compound, space group, system, theory, ΔHf [eV atom⁻¹], lab value
bismuth(III) telluride (Bi₂Te₃), P6₃/mmc, NM calculation, r²SCAN+rVV10, -0.25, "Bi2Te3 (R-3m): formation enthalpy = -0.1642 eV/atom (powder, 298 K, EMF of concentration cells)"